First-principles data

| Crystal | Symmetry | Case | Method | Remark | Result | experiment |
|---|---|---|---|---|---|---|
| Au2Bi | Fd-3m | neutral Au vacancy, 24-atom cell, Bi-rich | PET-OMAD-S (machine-learned potential) | - | formation energy 0.61 eV | - |
| hafnium silicate | Ima2 | - | MACE-MPA-0+D3(BJ) (machine-learned potential) | - | formation energy -3.10 eV/atom | HfSiO4 (I41/amd): formation enthalpy = -2050 kJ/mol, or -3.542 eV/atom (powder, 298 K, drop solution calorimetry) |
| VTa3O8 | Cmmm | neutral tantalum vacancy (Vac_Ta) (site 2 of 2), 24-atom host supercell | DFT-PBE | - | density of states within about 0.4 eV of the Fermi level 0.232 states/eV per atom; spin polarisation near the Fermi level 79.46 %; net spin moment of the cell 2.999 μB; largest spin moment on one atom 1.259 μB | - |
| Zr2HfCN2 | Imm2 | (010)-oriented surface, t_film = 9.1 Å | DFT-PBE | doubtful: it includes the strain energy of another functional's geometry | surface energy 1.43 J/m2 | - |
| Ni3Pd2 | C2/m | - | SevenNet-l3i5 (machine-learned potential) | - | bulk modulus 184 GPa | - |
| TiMoSi4 | F222 | - | DFT-PBEsol | - | formation energy -0.61 eV/atom | - |
| rocksalt indium nitride | - | (001)-oriented surface, t_film = 16.3 Å | DFT-PBEsol | doubtful | work function 4.29 eV | - |
| Li4AgNa3S4 | P-43m | - | DFT-PBE | - | longitudinal speed of sound in a polycrystal 4.845 km/s; transverse speed of sound in a polycrystal 2.389 km/s; elastic Debye temperature 297.1 K | - |
| WMo | Imma | (001) surface, 4.4 Å film | DFT-r2SCAN | - | work function 4.53 eV | - |
| B2AlAsSb2 | P3m1 | (11-20)-oriented surface, t_film = 3.8 Å | DFT-PBE | - | ionization potential 5.08 eV | - |
| Ni3Co3Pt2 | C2/m | - | LDA (VWN) | - | density of states within about 0.4 eV of the Fermi level 1.320 states/eV per atom; spin polarisation near the Fermi level -61.07 %; largest spin moment on one atom 1.689 μB | - |
| beta-gallium selenide | P6_3/mmc | freestanding sheet, 3-layer-thick film | DFT (LDA) | - | hole mass (harmonic mean over directions) 2.122 m_e | - |